| Compound | Space group | Case | Functional | Remark | Result | measured |
|---|---|---|---|---|---|---|
| RbAu3Se2 | P-3m1 | -0.75% uniaxial strain along [0001] | WC | - | V/N 27.8 A^3/atom | unstrained RbAu3Se2 (P-3m1): volume = 28.17 Å³/atom (diffraction) |
| Cd2AsCl | P3m1, No. 156 | uniaxial [0001] strain of -2% | PBEsol | - | E_strain 1.229 meV/atom; uniaxial stress (tension positive) -0.490 GPa | - |
| hafnium silicate | Cmmm, No. 65 | under biaxial strain of -3% in the (001) plane, other dimensions fixed | PBE0@PBE | - | calculated lowest direct band-gap energy E_dir 4.663 eV | - |
| Pt3Fe2 | R-3m, No. 166 | ferromagnetically ordered | rev-vdW-DF2 | - | net spin moment 1.27 μ_B/atom | - |
| AlCd2Cu | Pm, No. 6 | - | PBEsol | - | E_f 0.02 eV atom⁻¹ | - |
| PtMn2O6 | P42/mnm, No. 136 | - | r2SCAN | - | net spin moment 0.68 μ_B/atom | - |
| SnHfSe4 | P-3m1, No. 164 | biaxially strained by +0.8% in the (0001) plane | optB88-vdW | doubtful: the gap is so narrow that the bands may be inverted | electron effective mass 0.39 mₑ | - |
| MnLaSbO6 | P-31c, No. 163 | - | PBE+U | - | a 5.193 Å; cell parameter along the c axis 10.48 Å | - |
| CoMoSi | F-43m, No. 216 | - | LDA | - | DOS within ~0.2 eV of EF 1.552 states/eV per atom; mean Fermi velocity ⟨vF⟩ 1.750 10⁵ m/s; max. atomic spin moment ms 0.000 μB | - |
| FeTeSe | Pmn21, No. 31 | - | PBE | doubtful: the gap is so narrow that the bands may be inverted | directionally averaged hole effective mass (harmonic mean) 0.517 mₑ | - |
| Mn2CuAgAs2 | P-4m2, No. 115 | - | PBEsol | - | V/N 14.9 A^3/atom | - |
| Al2NaP | P6222, No. 180 | - | PBE | - | DOS within ~0.4 eV of EF 0.296 states/eV per atom | - |
| Sr2SnNbO6 | P4/mmm | - | PBE | - | elastic constant C33 242.5 GPa; elastic constant C44 61.56 GPa | - |
| yttrium orthoferrite | Pm-3m, No. 221 | - | r2SCAN | doubtful | V/N 10.9 A^3/atom | YFeO3 (Pnma): volume = 11.19 Å³/atom (diffraction) |
| Co3Ru4 | R3, No. 146 | at 10 GPa | LAK | - | DOS within ~0.2 eV of EF 1.240 states/eV per atom | - |
| NbLiS3 | R3c, No. 161 | - | PET-MAD-S 1.6 (machine-learned potential) | - | V/N 19.4 A^3/atom | - |
| rock-salt tin selenide | Fm-3m, No. 225 | - | PET-OMat-S (machine-learned potential) | - | B0 46 GPa | SnSe (GeS-type orthorhombic (Phase I), Pnma): bulk modulus = 39.8 GPa (powder, 300 K, EOS fit to synchrotron XRD P-V data) |
| WZrSnSe6 | P3m1, No. 156 | at 4 GPa | SCAN | - | calculated band-gap energy 0.00 eV | - |
| FeRuTe4 | P2/m, No. 10 | uniaxial [010] strain of +1% | MACE-MPA-0 (machine-learned potential) | - | V/N 22.6 A^3/atom | - |
| ruthenium | - | - | r2SCAN | - | V/N 13.6 A^3/atom | volume = 13.55 Å³/atom (diffraction) |
| SnMg2S3 | Immm, No. 71 | - | r2SCAN | without LO-TO splitting | highest Γ-point phonon frequency 278 1/cm | - |
| Sn4CSi3 | Pmm2, No. 25 | - | PBE | - | V/N 24.6 A^3/atom | - |
| tetragonal indium monotelluride | I4/mcm, No. 140 | at 4 GPa | revPBE | - | V/N 30.6 A^3/atom | InTe (Fm-3m) at ambient pressure: volume = 29.22 Å³/atom (diffraction) |
| TiGeSiO6 | P2, No. 3 | biaxially strained by -2% in the (001) plane | HSE06 | - | calculated band-gap energy 6.11 eV | - |
| Al3Ga5N8 | Cm, No. 8 | Cm ordered phase, 58% dissimilar pairs | LDA | doubtful: it includes the strain energy of another functional's geometry | E_f -1.07 eV atom⁻¹ | - |
| FeCo2NiB4 | Pm | - | PET-OMat-S (machine-learned potential) | - | E_f -0.34 eV atom⁻¹ | - |
| MoVCSi | P3m1, No. 156 | - | MACE-MPA-0 (machine-learned potential) | - | V/N 12.0 A^3/atom | - |
| LiVS2 | C2/m | - | PBEsol | - | average distance from the V site to its 6 nearest neighbors 2.379 Å | - |
| SnGe2N4 | Imma, No. 74 | under biaxial strain of +2% in the (001) plane, other dimensions fixed | LDA | - | electron effective mass 0.12 mₑ | - |
| Al2RhNi | P4/mmm, No. 123 | - | PBEsol | - | ΘD (elastic) 496.3 K | - |
| Nb4TaC5 | R-3m, No. 166 | biaxially strained by +4.5% in the (0001) plane | PBEsol | doubtful: the k-mesh, or the interpolation on it, may be too coarse | DOS within ~0.2 eV of EF 0.413 states/eV per atom | - |
| magnesium oxide | - | - | WC | - | electron effective mass 0.34 mₑ | - |